First-principles data

DFT (PBEsol) run on Ti2MoN3 (I4/mmm), at 16 GPa finished: lattice parameter a = 2.951 Å, cell length c = 12.51 Å, volumetric mass density = 7.124 g/cm3, average distance from each atom to its closest neighbor = 2.065 Å, shortest center-to-vertex distance in the N coordination polyhedron = 2.058 Å, maximum distance from N to its first-shell neighbors = 2.128 Å
MACE-MPA-0 (machine-learned potential) run on NiAgCu2 (P4/mmm) finished: formation energy from the elements = 0.14 eV/atom
DFT (PBE) run on Fe3In2 (R-3m) finished: lattice parameter a = 5.311 Å, cell length c = 19.91 Å, volumetric mass density = 8.136 g/cm3, average distance from each atom to its closest neighbor = 2.582 Å
Stillinger-Weber (force field) run on ordered ZnSe0.5Te0.5 (P2) (remark: doubtful: it relaxed to a cell whose proportions differ from the given one's by over 8%) finished: incompressibility = 93 GPa
hybrid DFT (HSE06) run on MgSnN2 (R3m), +3% uniaxial strain along [0001] finished: calculated band-gap energy = 0.56 eV [measured: unstrained MgSnN2 (alloy, Fm-3m): band gap 2.3 eV]
PBE+D3(BJ) run on LiSe2O2Cl (Imm2) finished: volume per atom = 21.8 Å³/atom
GFN1-xTB (tight binding) run on WS2 (tungsten disulphide) (P63/mmc), +3.6% biaxial strain in the (0001) plane, other dimensions held (remark: without LO-TO splitting) finished: maximum zone-center phonon frequency (no LO-TO splitting) = 425 cm^-1 [measured: unstrained WS2 (P63/mmc): highest zone-centre phonon 438.3 cm⁻¹ (powder, 300 K, infrared reflectance)]
DFT (PBEsol) run on Nb2O5 (niobia) (Pmm2) finished: volume per atom = 12.2 Å³/atom [measured: Nb2O5 (C2/c): volume 11.91 Å³/atom (diffraction)]
DFT (PBE) run on Dy6Mn23Ge (Fm-3m) finished: volume per atom = 15.5 Å³/atom
DFT (PBEsol) run on ZrTaSi2 (Pmc21) finished: formation energy from the elements = -0.74 eV/atom
DFT (PBEsol) run on AgIn (Pm) finished: volume per atom = 20.0 Å³/atom
DFT (PBE) run on Pb2HfTiO6 (I4/m), -2.25% biaxial strain in the (001) plane finished: E(ε) − E(0) = 12.17 meV per atom, ⟨σ_∥⟩ (tension positive) = -6.452 GPa